Task: estimate the r²SCAN+rVV10 result for a 2D sheet of hexagonal IMoP [P63mc, #186] (layer count 4) (remark: doubtful).
Answer: work function φ 3.42 eV

Q: What does GGA-PBEsol give for the (100) surface of orthorhombic CoGe2RhV2 [Pmn21, #31] (7.4 Å thin film)?
A: The γ_surf is 2.22 J/m².

Q: What does MACE-MPA-0+D3(BJ) (machine-learned potential) give for a sheet of CaMg2I6 [C2/m] (1 layer)?
A: The ΔHf is -1.53 eV per atom.

Q: What does GGA-PBEsol give for the (111) surface of Cu3Au-type MnPt3 (6.7 Å thin film)?
A: The density of states within about 0.2 eV of the Fermi energy is 1.115 states/eV per atom, the spin polarization P close to the Fermi level is 1.65 % and the largest single-site spin moment (m_max) is 3.939 μ_B.

Task: estimate the GGA-PBE result for the (10-10) surface of hexagonal CSn [P63mc, #186] (6.2 Å layer with hydrogen surface passivation).
Answer: calculated band gap 2.13 eV

Task: estimate the GGA-PBE result for neutral Cu on the Sc site (CuSc) in orthorhombic CuOScTe [Pmm2, #25] (32-atom supercell, referenced to the pure elements).
Answer: formation energy E_f 5.34 eV

Task: estimate the HSE06@PBE result for CdMgSTe [P3m1].
Answer: calculated band gap 1.41 eV

Task: estimate the GGA-PBE result for cubic InNa [Pm-3m, #221].
Answer: cell volume per atom 27.3 Å³/atom
Experiment gives InNa (Fd-3m) a volume of 24.63 Å³/atom (diffraction).

Q: What does GGA-PBEsol give for monoclinic Cl4GePb [C2/m, #12]?
A: The cell volume per atom is 25.1 Å³/atom.

Q: What does PET-OMat-S (machine-learned potential) give for monoclinic Mo6Ti [C2/m, #12]?
A: The bulk modulus B0 is 227 GPa.

Q: What does vdW-DF-C09 give for monoclinic Bi2In2Ni3 [C2/m, #12]?
A: The density of states within about 0.2 eV of the Fermi energy is 0.533 states/eV per atom.

Task: estimate the GGA-PBEsol result for the (001) surface of orthorhombic Bi2Li9Sb [Immm, #71] (21.0 Å thin film).
Answer: calculated lowest direct bandgap 0.647 eV